First-principles data

CoPd$_2$Ni$_5$ (space group Cmmm)
functional: r²SCAN
near-Fermi-level density of states (DOS, window half-width ≈ 0.2 eV): 1.074 states/eV per atom
spin polarization near E$_F$: -74.69 %
maximum site-projected spin moment: 2.018 μ_B

Mn2Al (space group I4/mmm), +1% biaxial strain in the (110) plane, other dimensions held
functional: WC
near-Fermi-level density of states (DOS, window half-width ≈ 0.2 eV): 0.974 states/eV per atom
average Fermi velocity: 2.059 10⁵ m/s

NpCo2 (space group Fd-3m), +2.25% biaxial strain in the (001) plane
functional: MACE-MPA-0 (machine-learned potential)
atomic volume: 14.5 Å3/atom
measured: unstrained NpCo2 (Fd-3m): volume = 14.56 Å³/atom (diffraction)

Ru3Cu2Co7 (space group P3m1)
functional: GGA-PBEsol
near-Fermi-level density of states (DOS, window half-width ≈ 0.4 eV): 0.999 states/eV per atom
spin polarization near E$_F$: -29.04 %
maximum site-projected spin moment: 1.732 μ_B

CsSrH$_3$ (space group Pm$\bar{3}$m), +1% uniaxial strain along [001]
functional: PET-OMat-S (machine-learned potential)
remark: without LO-TO splitting
highest Γ-point phonon frequency: 992 cm^-1

Ag$_4$Cd$_2$Sn$_2$SOTe$_6$ (space group Cm)
functional: MACE-MPA-0 (machine-learned potential)
G$_{VRH}$: 10.50 GPa
polycrystalline Young's modulus (Hill): 28.70 GPa
VRH Poisson's ratio: 0.367
longitudinal sound speed in the polycrystalline material: 2.937 km s⁻¹
transverse acoustic velocity v$_T$ in polycrystalline form: 1.346 km s⁻¹
Debye temperature Θ$_D$ from the average sound velocity: 144.4 K

WIr$_2$Co (space group Amm2)
functional: PBEsol+DMFT
largest screened d-shell local moment in the paramagnetic phase: 0.359 μ_B
largest instantaneous d-shell moment m$_{inst}$: 1.508 μ_B
quasiparticle mass renormalisation: 1.362

Mg$_4$SiGe$_3$P$_2$As$_6$ (space group P1), +1.5% uniaxial strain along [001], other dimensions held
functional: EV93
calculated bandgap energy: 1.51 eV

MoVPt$_2$Se$_8$ (space group P2)
functional: MS-B86bl
net magnetic moment μ: 0.08 μ_B/atom

Au$_2$NiSn (space group P4/nmm)
functional: PET-OMat-S (machine-learned potential)
G$_{VRH}$: 10.00 GPa
polycrystalline Young's modulus (Hill): 29.10 GPa
elastic stiffness coefficient c$_{11}$: 135.5 GPa
elastic stiffness coefficient c$_{12}$: 103.5 GPa
elastic stiffness coefficient c$_{13}$: 99.21 GPa
elastic stiffness coefficient c$_{33}$: 118.6 GPa

AuIn$_2$Bi (space group R3m)
functional: r²SCAN
atomic volume: 26.8 Å3/atom

NaCaInF$_6$ (space group P3)
functional: HSE
calculated density: 4.574 g cm⁻³
mean nearest-neighbour (NN) spacing: 2.257 Å
a: 5.929 Å
lattice constant c: 3.481 Å
In-site bond length averaged over the 9 nearest neighbours: 2.260 Å

Ti$_3$Fe$_2$Pd (space group P4/mmm)
functional: MACE-MPA-0 (machine-learned potential)
remark: without LO-TO splitting
highest Γ-point phonon frequency: 299 cm^-1

VCd$_3$ (space group Pm$\bar{3}$m), -1.5% uniaxial strain along [110]
functional: GGA-PBEsol
remark: not the ground state; doubtful: the cells may be in different spin or electronic states, so their differences needn't come from the stated change
net magnetic moment μ: 0.00 μ_B/atom

MoP (space group P6$_3$/mmc)
functional: HSE
near-Fermi-level density of states (DOS, window half-width ≈ 0.4 eV): 0.337 states/eV per atom
G$_{VRH}$: 168.7 GPa
polycrystalline Young's modulus (Hill): 411.9 GPa
VRH Poisson's ratio: 0.221
longitudinal sound speed in the polycrystalline material: 7.939 km s⁻¹
transverse acoustic velocity v$_T$ in polycrystalline form: 4.752 km s⁻¹

K2Cd (space group P6/mmm)
functional: MACE-MPA-0 (machine-learned potential)
formation enthalpy: 0.07 eV/atom

SrCaTeO5 (space group P1)
functional: PET-OMat-S (machine-learned potential)
atomic volume: 16.3 Å3/atom

Al$_3$As$_2$Sb (space group P31m)
functional: r²SCAN
atomic volume: 25.0 Å3/atom

Y$_4$Ta$_2$O$_{11}$ (space group P$\bar{1}$)
functional: SevenNet-0 (machine-learned potential)
formation enthalpy: -3.36 eV/atom

Sc$_4$CoCu$_3$ (space group P4/mmm)
functional: vdW-DF2
near-Fermi-level density of states (DOS, window half-width ≈ 0.2 eV): 0.817 states/eV per atom
spin polarization near E$_F$: 3.04 %
maximum site-projected spin moment: 0.745 μ_B

Mo$_3$CoPt$_2$Ni$_2$ (space group Pmmm), on the lattice of Fe3CoPt2Ni2
functional: r²SCAN
near-Fermi-level density of states (DOS, window half-width ≈ 0.2 eV): 0.908 states/eV per atom

LuRu$_2$GeSi (space group I4mm)
functional: vdW-DF-cx
near-Fermi-level density of states (DOS, window half-width ≈ 0.2 eV): 0.530 states/eV per atom

Nb$_{10}$Mo (space group C2/m), at 6 GPa
functional: r²SCAN
first-shell Mo bond distance (max.): 2.817 Å
relative volume change: -3.063 %

BaAl$_2$ZrO$_6$ (space group P2$_1$/c), at 2.5 GPa
functional: GGA-PBEsol
atomic volume: 13.3 Å3/atom